Calculated properties

compound & space group & system & theory & remark & result & measured \\
\hline
Rb$_{4}$AuI$_{3}$ & Cmmm & external pressure of 4 GPa & r2SCAN+D4 & without LO-TO splitting & highest-frequency Γ mode without LO–TO splitting 135 cm^-1 & - \\
RbAu$_{3}$Ge & R3m & - & PET-OMat-S (machine-learned potential) & - & V/N 25.6 Å³/atom & - \\
CsAlSeS & Ama2 & uniaxially strained by +1% along [001], zero transverse strain & r2SCAN & - & calculated direct gap E$_{g}$,dir 3.562 eV & - \\
BaYSe$_{2}$F & P4/mmm & - & PBEsol0 & - & calculated band gap 3.06 eV & - \\
Cu$_{2}$IrGa & P4/mmm & - & HSE06 & - & V/N 13.0 Å³/atom & - \\
Ba2MgS2BrCl & I4mm & - & HSE06 & - & ΔE$_{f}$ -2.19 eV per atom & - \\
Ga$_{4}$PBiSb$_{2}$ & R3m & - & r2SCAN & - & V/N 27.4 Å³/atom & - \\
RbKTe$_{5}$ & Cm & - & PBEsol & without LO-TO splitting & highest-frequency Γ mode without LO–TO splitting 145 cm^-1 & - \\
CdMg$_{3}$Te$_{4}$ & Pmm2 & - & GW (G0W0 from HSE06) & - & calculated direct gap E$_{g}$,dir 3.313 eV & CdMg3Te4 (alloy, F-43m): band gap 2.8 eV (film) \\
TiHfNiAu & P4mm & - & SevenNet-l3i5 (machine-learned potential) & - & ΔE$_{f}$ -0.40 eV per atom & - \\
Pb$_{2}$Ge$_{2}$STe$_{3}$ & R3m & +2.4% biaxial strain parallel to (0001) & r2SCAN & - & E$_{strained}$ − E$_{unstrained}$ 7.442 meV atom⁻¹; avg. in-plane stress (+ = tension) 1.651 GPa & - \\
Cd3Sc3P3SeS2 & Cm & - & PET-OMat-S (machine-learned potential) & - & ΔE$_{f}$ -0.84 eV per atom & - \\